HSE06 predicts that Ca₃CoFe₈O₁₆ (R3m) has a calculated bandgap of 2.50 eV.
r²SCAN predicts that MnGa₃ (Pm3̄m) has a net magnetization of 0.95 μB per atom.
r²SCAN gives Yb2Pb (P63/mmc) a net magnetization of 0.00 μB per atom.
PBE gives LiMnNiSn (F4̄3m) a largest local moment of 3.66 μ_B, a spontaneous magnetization of 0.79 T, an absolute spin polarisation at the Fermi level of 8 % and a lowest energy among non-FM spin configurations, referenced to FM of 55.6 meV per magnetic atom.
In experiments on Fe3O4 (Fd-3m), the formation enthalpy is -1.6559 eV/atom. r2SCAN+U predicts that Fe₃O₄ (Imma) has an E_form of -1.63 eV/atom.
Experiment gives CaSnN2 (R-3m) a band gap of 2.3 eV (UV-vis diffuse reflectance). DD-r2SCANH with spin-orbit coupling gives CaSnN₂ (R3̄m) a calculated bandgap of 3.18 eV.
r²SCAN predicts that NaLaTi₂O₆ (P4mm) has an E_form of -3.33 eV/atom.
r²SCAN predicts that Ti₃Co₂H₂ (I4/mmm) has a largest local moment of 1.35 μ_B, a spontaneous magnetization of 0.30 T, an absolute spin polarisation at the Fermi level of 79 % and a lowest energy among non-FM spin configurations, referenced to FM of 12 meV per magnetic atom.
r2SCAN+rVV10 predicts that rock salt SrS (Fm3̄m) has a net magnetization of 0.00 μB per atom.
r2SCAN+rVV10 gives ThOsI (P6₃/mmc) a volume per atom of 31.2 Å3/atom.
a test of r2SCAN+U's magnetic order (no splitting calculated) predicts that BaYb2NiO5 (Immm) has an average altermagnetic splitting ⟨ΔE⟩ from HSE06 of 0.000 eV.
r2SCAN+U gives α-Fe₂O₃ (R3̄c) a largest altermagnetic band splitting of 0.42 eV and an energy of the lowest non-altermagnetic order relative to the lowest altermagnetic order of 82.8 meV per magnetic atom.
r²SCAN gives Li₂Ni₅O₇ (C2/m) an E_form of -1.36 eV/atom.
r2SCAN+U predicts that Rb₄CrO(CO₃)₂(HCO₃) (Pm) has an E_form of -1.85 eV/atom.
HSE06 gives BeSiO₃ (Ibam) a calculated bandgap of 7.51 eV.
PBE gives Rb₃LiPb₄ (Cmcm) a calculated bandgap of 0.11 eV.